DFT results

Pt7Ni2 (P-31m) was studied in SevenNet-0 (machine-learned potential), where its C44 equals 42.52 GPa, its Hill-averaged Poisson ratio equals 0.382, its polycrystalline longitudinal elastic wave velocity vl equals 3.944 km s⁻¹, its polycrystalline transverse sound velocity equals 1.726 km s⁻¹ and its Debye characteristic temperature from elastic data equals 236.4 K.

Within DFT (PBEsol), CuIn2PSe2 (I-4m2) is found to have a C44 of 34.48 GPa, a Hill-averaged Poisson ratio of 0.325, a polycrystalline longitudinal elastic wave velocity vl of 4.243 km s⁻¹, a polycrystalline transverse sound velocity of 2.159 km s⁻¹ and a Debye characteristic temperature from elastic data of 247.9 K.

Within PET-OMAD-S+D3(BJ) (machine-learned potential), CuInBr4 (I-4) is found to have a C44 of 13.26 GPa, a Hill-averaged Poisson ratio of 0.289, a polycrystalline longitudinal elastic wave velocity vl of 2.419 km s⁻¹, a polycrystalline transverse sound velocity of 1.318 km s⁻¹ and a Debye characteristic temperature from elastic data of 145.2 K.

Within MACE-MPA-0 (machine-learned potential), NbNiAg (P6_3/mmc) is found to have a C44 of 29.43 GPa, a Hill-averaged Poisson ratio of 0.368, a polycrystalline longitudinal elastic wave velocity vl of 5.139 km s⁻¹, a polycrystalline transverse sound velocity of 2.349 km s⁻¹ and a Debye characteristic temperature from elastic data of 318.6 K.

MgLaNO (P4/mmm) was studied in DFT (PBEsol), where its C44 equals 83.38 GPa, its Hill-averaged Poisson ratio equals 0.263, its polycrystalline longitudinal elastic wave velocity vl equals 6.445 km s⁻¹, its polycrystalline transverse sound velocity equals 3.657 km s⁻¹ and its Debye characteristic temperature from elastic data equals 490.1 K.

PtIr2Cu3 (P-6m2) was studied in MACE-MPA-0 (machine-learned potential), where its C44 equals 54.93 GPa, its Hill-averaged Poisson ratio equals 0.340, its polycrystalline longitudinal elastic wave velocity vl equals 4.517 km s⁻¹, its polycrystalline transverse sound velocity equals 2.225 km s⁻¹ and its Debye characteristic temperature from elastic data equals 312.1 K.

Within MACE-MPA-0 (machine-learned potential), Zr2PdCu (P4/mmm) is found to have a C44 of 41.43 GPa, a Hill-averaged Poisson ratio of 0.399, a polycrystalline longitudinal elastic wave velocity vl of 4.272 km s⁻¹, a polycrystalline transverse sound velocity of 1.752 km s⁻¹ and a Debye characteristic temperature from elastic data of 224.4 K.

Within PET-MAD-S 1.6 (machine-learned potential), Ge2SnS2Te (P3m1) is found to have a C44 of 28.65 GPa, a Hill-averaged Poisson ratio of 0.225, a polycrystalline longitudinal elastic wave velocity vl of 3.270 km s⁻¹, a polycrystalline transverse sound velocity of 1.947 km s⁻¹ and a Debye characteristic temperature from elastic data of 218.8 K.

Within PET-MAD-S 1.6 (machine-learned potential), TaNb3C2P2 (P3m1) is found to have a C44 of 163.6 GPa, a Hill-averaged Poisson ratio of 0.255, a polycrystalline longitudinal elastic wave velocity vl of 6.662 km s⁻¹, a polycrystalline transverse sound velocity of 3.820 km s⁻¹ and a Debye characteristic temperature from elastic data of 528.6 K.

Ir2RhZn (I-4m2) was studied in SevenNet-0 (machine-learned potential), where its C44 equals 86.88 GPa, its Hill-averaged Poisson ratio equals 0.413, its polycrystalline longitudinal elastic wave velocity vl equals 4.368 km s⁻¹, its polycrystalline transverse sound velocity equals 1.684 km s⁻¹ and its Debye characteristic temperature from elastic data equals 234.5 K.

geikielite (MgTiO3) (R-3) was studied in DFT (PBEsol), where its C44 equals 80.26 GPa, its Hill-averaged Poisson ratio equals 0.281, its polycrystalline longitudinal elastic wave velocity vl equals 8.633 km s⁻¹, its polycrystalline transverse sound velocity equals 4.768 km s⁻¹ and its Debye characteristic temperature from elastic data equals 729.0 K. As measured, it has a longitudinal speed of sound of 8.38 km/s (ilmenite structure, polycrystal), a transverse speed of sound of 4.49 km/s (ilmenite structure, polycrystal) and a Debye temperature of 687 K (from elastic constants, from the density and sound velocities measured by Liebermann).

AuGaSnS4 (I-4) was studied in PET-OMAD-S (machine-learned potential), where its C44 equals 24.17 GPa, its Hill-averaged Poisson ratio equals 0.288, its polycrystalline longitudinal elastic wave velocity vl equals 3.355 km s⁻¹, its polycrystalline transverse sound velocity equals 1.831 km s⁻¹ and its Debye characteristic temperature from elastic data equals 214.1 K.